{"formula": "Ti3C2N", "sg": "I4/mmm", "xc": "PET-OMAD-S (machine-learned potential)", "G_Hill [GPa]": 166.5, "VRH-averaged elastic modulus E [GPa]": 412.0, "elastic stiffness c11 [GPa]": 476.6, "elastic stiffness c12 [GPa]": 193.2, "elastic stiffness c13 [GPa]": 115.8, "elastic stiffness c33 [GPa]": 550.0}
{"formula": "2H-WS2", "sg": "P6_3/mmc", "case": "ε_[1-100] = -1%, uniaxial", "xc": "GFN1-xTB (tight binding)", "remark": "doubtful: it relaxed to a cell whose proportions differ from the given one's by over 8%", "total energy per atom referenced to zero strain [meV atom⁻¹]": 1.071, "σ_uniaxial (tensile > 0) [GPa]": -2.016}
{"formula": "YZnAsO", "sg": "P4/nmm", "xc": "AM05", "remark": "doubtful: it includes the strain energy of another functional's geometry", "formation energy from the elements [eV atom⁻¹]": -1.85}
{"formula": "CaSc2Pt3", "sg": "P4/mmm", "xc": "HSE", "bulk modulus [GPa]": 101}
{"formula": "ordered Mg0.4Cd0.6Se0.2S0.8", "sg": "Cm", "xc": "SCAN+rVV10", "remark": "doubtful: it includes the strain energy of another functional's geometry", "Mg2Cd3Se5–Mg2Cd3S5 mixing energy (Cm endmembers as reference) [meV atom⁻¹]": 10.94}
{"formula": "Ba4As2HBr", "sg": "R-3m", "case": "+1.5% (0001) biaxial strain", "xc": "r²SCAN+D4", "lowest zone-centre optic mode frequency (negative when imaginary) [cm⁻¹]": 36.21, "ε∞ (isotropic average)": 5.850, "n_avg (long-wavelength limit, mean over directions)": 2.419}
{"formula": "Ni2AuCd", "sg": "P4/mmm", "case": "-0.5% uniaxial strain along [100]", "xc": "HSE", "theoretical band-gap energy [eV]": 0.00}
{"formula": "LaScN2", "sg": "P3m1", "case": "lattice parameters set to YScN2 values", "xc": "GGA-PBEsol", "theoretical band-gap energy [eV]": 0.00}
{"formula": "Sn5Si7", "sg": "Cm", "case": "at 1.5 GPa", "xc": "PET-OMAD-S (machine-learned potential)", "remark": "without LO-TO splitting", "highest optical phonon frequency at Γ [cm⁻¹]": 477}
{"formula": "ordered In0.25Ga0.75P0.5Sb0.5", "sg": "P-4m2", "case": "-1% (001) biaxial strain", "xc": "GGA-PBEsol", "remark": "doubtful: the gap is so narrow that the bands may be crossed or inverted", "theoretical band-gap energy [eV]": 0.03}
{"formula": "AgCu2AsTe4", "sg": "I-42m", "case": "ε_biax = +1.6% in the (001) plane, all other strains zero", "xc": "HSE", "remark": "doubtful", "theoretical band-gap energy [eV]": 0.25}
{"formula": "CaPd2GeSi", "sg": "I4mm", "xc": "GGA-PBEsol", "cell volume per atom [Å^3/atom]": 17.7}
{"formula": "Zr2Nb2CO3", "sg": "Cmmm", "xc": "GGA-PBEsol", "DOS within ~0.2 eV of EF [states/eV per atom]": 0.382}
{"formula": "Sn3As2S6", "sg": "P-3", "xc": "r²SCAN", "cell volume per atom [Å^3/atom]": 25.6}
{"formula": "BaCdIn3", "sg": "I-4m2", "case": "+2% strain along the [100] axis, no transverse cell relaxation", "xc": "r²SCAN", "lowest zone-centre optic mode frequency (negative when imaginary) [cm⁻¹]": 27.83}
{"formula": "Ni3Pb", "sg": "P6_3/mmc", "xc": "GGA-PBEsol", "formation energy from the elements [eV atom⁻¹]": 0.10}
{"formula": "SnCdS2", "sg": "P3m1", "case": "lattice parameters set to SnHgS2 values", "xc": "r²SCAN", "lowest zone-centre optic mode frequency (negative when imaginary) [cm⁻¹]": 11.95}
{"formula": "chalcostibite CuSbS2", "experimental value": "thermal conductivity = 1.5 W/(m K) (300 K)", "xc": "GGA-PBEsol", "lowest zone-centre optic mode frequency (negative when imaginary) [cm⁻¹]": 30.76, "Tr(κL)/3 at room temperature [W/(m K)]": 3.192, "lattice thermal conductivity (κxx + κyy + κzz)/3 at room temperature with one isotope per element [W/(m K)]": 3.204}
{"formula": "ordered Mg0.25Hg0.75Se0.25Te0.75", "sg": "R3m", "case": "-1.6% (0001) biaxial strain", "xc": "HISS", "theoretical minimum direct energy gap [eV]": 0.473, "total energy per atom referenced to zero strain [meV atom⁻¹]": 4.439, "direction-averaged in-plane stress σip (positive for tension) [GPa]": -1.367}
{"formula": "GaAl4BP6", "sg": "Cm", "xc": "GFN1-xTB (tight binding)", "lowest zone-centre optic mode frequency (negative when imaginary) [cm⁻¹]": 71.62}
{"formula": "ordered InP0.875As0.125", "sg": "R3m", "xc": "r²SCAN", "cell volume per atom [Å^3/atom]": 26.1}
{"formula": "Lu3Se2SF3", "sg": "R32", "xc": "HSE", "theoretical minimum direct energy gap [eV]": 2.682}
{"formula": "SrRhSi", "sg": "P4/nmm", "case": "lattice parameters set to SrCoSi values", "xc": "GGA-PBEsol", "lowest zone-centre optic mode frequency (negative when imaginary) [cm⁻¹]": 98.84}
{"formula": "monoclinic Ga2Se3", "experimental value": "band gap = 2.04 eV (β, 77 K, indirect, electroabsorption)", "xc": "GGA-PBEsol", "theoretical band-gap energy [eV]": 0.93}